{"compound": "L12 Pt3V", "method": "r²SCAN", "volume per atom [Å³ per atom]": 14.8, "measured": "volume 14.59 Å³/atom (diffraction)"}
{"compound": "monoclinic Pd2Ba3Ge4", "space_group": "C2/m, no. 12", "method": "GGA-PBEsol", "volume per atom [Å³ per atom]": 26.2}
{"compound": "orthorhombic ordered Hf0.5Zr0.5Ag", "space_group": "Cmm2, no. 35", "method": "r²SCAN", "volume per atom [Å³ per atom]": 19.7}
{"compound": "cubic AlAu4", "space_group": "P2_13, no. 198", "method": "GGA-PBEsol", "volume per atom [Å³ per atom]": 16.6, "measured": "volume 16.59 Å³/atom (diffraction)"}
{"compound": "monoclinic KCsO", "space_group": "C2/m, no. 12", "method": "r²SCAN", "remark": "doubtful: it relaxed to a cell whose proportions differ from the given one's by over 8%", "volume per atom [Å³ per atom]": 30.1}
{"compound": "monoclinic GeSbTe3", "space_group": "P2_1/m, no. 11", "method": "rVV10", "volume per atom [Å³ per atom]": 31.6}
{"compound": "monoclinic Cu2GeSe3", "space_group": "Cc, no. 9", "method": "GGA-PBEsol", "volume per atom [Å³ per atom]": 21.1, "measured": "volume 21.48 Å³/atom (293 K, diffraction)"}
{"compound": "cubic SnInTa6", "space_group": "Pm-3, no. 200", "method": "SevenNet-0 (machine-learned potential)", "volume per atom [Å³ per atom]": 19.0}
{"compound": "orthorhombic BiAu2Ag2In2Sb", "space_group": "Amm2, no. 38", "method": "PET-OMAD-S (machine-learned potential)", "volume per atom [Å³ per atom]": 21.6}
{"compound": "PtSnS4", "space_group": "C2/m", "method": "SevenNet-l3i5+D3(BJ) (machine-learned potential)", "volume per atom [Å³ per atom]": 20.4}
{"compound": "tetragonal Ir4Ru", "space_group": "I4/m, no. 87", "method": "r2SCAN+rVV10", "volume per atom [Å³ per atom]": 13.9}
{"compound": "Al6AsN5", "space_group": "P31m", "method": "SG4", "volume per atom [Å³ per atom]": 11.9}